| Compound | Symmetry | Method | Volume [Å³ per atom] | measured |
|---|---|---|---|---|
| VReSi4 | Cmmm | r2SCAN | 12.7 | - |
| Ca2RhAl | R3m | r2SCAN | 28.8 | - |
| CoSbSc | Pnma, no. 62 | r2SCAN | 18.0 | - |
| Hf₃In₂RhZr₃ | P-62m, no. 189 | r2SCAN | 21.7 | - |
| CuTe₂Y | P3m1, no. 156 | r2SCAN+rVV10 | 27.7 | - |
| B₂Li₂O₆Si | Fdd2, no. 43 | r2SCAN | 8.6 | - |
| LaNNi | P4₂/mmc, no. 131 | r2SCAN+rVV10 | 16.3 | - |
| BIr₃Ru | P3m1, no. 156 | r2SCAN | 12.7 | - |
| RbSnBi | P-6m2 | r2SCAN+rVV10 | 40.0 | - |
| BeCoNiSi | P4₂/mmc, no. 131 | r2SCAN | 9.7 | - |
| B2CN | P-4m2 | r2SCAN | 6.3 | - |
| ordered Na₀.₅Li₀.₅WNF₄ | P1, no. 1 | PBE | 15.2 | - |
| Cu₂O₄S | P-42₁c, no. 114 | r2SCAN+D4 | 12.4 | - |
| Ca₂CdPd₂ | Immm, no. 71 | r2SCAN | 22.6 | - |
| AuNaS | Cmcm, no. 63 | r2SCAN+rVV10 | 22.3 | - |
| NaTe | Cmcm, no. 63 | r2SCAN+rVV10 | 31.8 | - |
| Bi₂HNa₅ | Amm2, no. 38 | r2SCAN | 30.5 | - |
| AlLiSb₂Sr | I-4m2, no. 119 | r2SCAN+rVV10 | 26.2 | - |
| ClNbS | P-3m1, no. 164 | r2SCAN+D4 | 19.8 | - |
| Bi₂F₃KO₂ | I4/mmm, no. 139 | r2SCAN | 16.0 | - |
| SeZn | - | r2SCAN+rVV10 | 22.4 | volume 22.76 Å³/atom (diffraction) |
| Mn₂Sb₂Sr | P-3m1, no. 164 | r2SCAN | 28.3 | - |
| Au₃BSe₃ | R3c, no. 161 | r2SCAN+rVV10 | 23.5 | - |
| Ba₂LaO₆Ta | C2/m, no. 12 | r2SCAN | 16.2 | - |